Calculated properties

- L12 Fe3Ni(111) surface (Pm-3m, no. 221), film 4.0 angstroms in thickness: GGA-PBEsol net magnetic moment 2.2 μB/atom
- Pd2GeSi(100) surface (P21, no. 4), film 4.9 angstroms in thickness: GGA-PBEsol work function 4.6 eV
- Cd3SSeTe(100) surface (Imm2, no. 44), film 8.9 angstroms in thickness: GGA-PBE surface energy 0.2 J/m2
- rutile tin dioxide (P42/mnm, no. 136), neutral interstitial oxygen, +3% biaxial strain in the (001) plane, 24-atom supercell: GGA-PBE calculated widest gap near the Fermi level 0.626 eV, calculated gap between filled and empty levels 0.626 eV; vs measured: undoped SnO2 (rutile, P42/mnm): band gap = 3.8 eV (powder, UV-vis-NIR diffuse reflectance)
- cadmium chloride (R-3m, no. 166), nanosheet, 5-layer slab: HSE06@PBE electron affinity 4.0 eV
- A15 trichromium silicide, substitutional zinc on the silicon site, 25% Zn doping: r²SCAN density of states within about 0.4 eV of the Fermi level 0.644 states/eV per atom
- GeSiCSn (P3m1), (11-20) surface, 3.7 Å film: MACE-MPA-0 (machine-learned potential) surface energy 0.8 J/m2
- Ga2AlP2Sb (I-4m2, no. 119): GGA-PBE lattice constant a 4.064 Å, lattice constant c 17.14 Å, density 4.109 g/cm³, mean distance to the nearest neighbour 2.453 Å, shortest distance between two atoms 2.414 Å